Computed values

Calculations on SrCaNI (R-3m, no. 166) with hybrid DFT (HSE06) yield a calculated smallest direct gap of 3.179 eV.
With Stillinger-Weber (force field), we obtain for Cd4HgSSeTe3 (Cm) a volume of 31 Å³/atom.
With DFT (PBEsol), we obtain for K2TlVSe4 (I-42m, no. 121) (-1% uniaxial strain along [001]) a calculated smallest direct gap of 1.205 eV.
With DFT (r2SCAN), we obtain for Sc2CuPdAl2 (C2/m) a formation energy of -0.7 eV/atom.
With PET-OMat-S (machine-learned potential), we obtain for InGaSc4N6 (Cm, no. 8) a shear modulus (Hill average) of 58.47 GPa, a Young's modulus (Hill average) of 153.6 GPa, a Poisson's ratio (Hill average) of 0.314, a longitudinal speed of sound in a polycrystal of 6.870 km/s, a transverse speed of sound in a polycrystal of 3.581 km/s and an elastic Debye temperature of 499.6 K.
Calculations on α-GeS with DFT (LDA) (remark: doubtful: it relaxed to a cell whose proportions differ from the given one's by over 8%) yield a volume of 19 Å³/atom. As measured, it has a volume of 20.48 Å³/atom (diffraction).
With HISS+SOC, we obtain for Be2Zn (Fd-3m, no. 227) a volume of 10 Å³/atom.
Calculations on InAlO3 (P63/mmc, no. 194) with PET-OMAD-S (machine-learned potential) yield a bulk modulus of 192 GPa.
With optB86b-vdW, we obtain for NaAuO2 (C2/m, no. 12) a calculated band gap of 1.2 eV.
With DFT (PBEsol), we obtain for Sc2InS (R-3m, no. 166) a bulk modulus of 82 GPa.
With SCAN, we obtain for GaO (F-43m, no. 216) a density of states within about 0.2 eV of the Fermi level of 0.343 states/eV per atom, a mean Fermi velocity of 6.392 10⁵ m/s and an energy relative to the Immm structure of 644.5 meV/atom.
With r2SCAN+SOC, we obtain for In3SbSe2 (Immm, no. 71) (at 0.5 GPa) a volume of 26 Å³/atom.